Computed values

| Crystal | Symmetry | Functional | Remark | Result | experiment |
|---|---|---|---|---|---|
| Re2O7 | P212121 | rVV10 | - | lattice constant a 5.489 Å; lattice constant b 12.532 Å; lattice constant c 15.173 Å | a = 5.448, b = 12.508, c = 15.196 Å (diffraction, on the paper's own axes) |
| gallium(III) antimonide | - | PET-MAD (a learned potential that was trained on r2SCAN), at its own relaxed structure and not DFT's | - | volume 28.9 Å³ per atom | - |
| alpha-moly disilicide | - | PET-OMATPES (a learned potential that was trained on r2SCAN), at its own relaxed structure and not DFT's | - | energy of formation -0.46 eV per atom | formation enthalpy = -131 kJ/mol (298 K, thermochemical tables) |
| corundum-type Ti2O3 | R-3c | r2SCANh | - | volume 10.4 Å³ per atom | volume = 10.44 Å³/atom (diffraction) |
| wurtzite-derived zinc silicon nitride | - | rev-vdW-DF2 | - | volume 10.4 Å³ per atom | - |
| monoclinic O12Rb2Se4Zn3 | P21/c, #14 | r2SCANh | - | calculated least direct gap 5.48 eV | - |
| beta-dimagnesium silicide | - | r2SCAN-L | - | lattice constant a 6.288 Å | a = 6.338 Å (antifluorite, 298 K) |
| orthorhombic dibarium silicate | Pnma, #62 | r2SCANh | - | calculated band gap 6.25 eV | - |
| B1 potassium iodide | - | r2SCANh | of the electrons alone, at long wavelengths | refractive index 1.64; birefringence 0.000 | refractive index = 1.667 (cubic, at 589 nm) |
| tetragonal MnNi | P4/mmm, #123 | BLYP | - | lattice constant a 2.598 Å; lattice constant c 3.627 Å | a = 2.61, c = 3.49 Å (diffraction) |
| rock-salt NaCl | Fm-3m | BLYP | - | bulk modulus 22 GPa | bulk modulus = 24 GPa (NaCl structure, 298 K, adiabatic) |
| B2 LaMg | - | HSE06+D3 | - | volume 29.1 Å³ per atom | volume = 31.05 Å³/atom (diffraction) |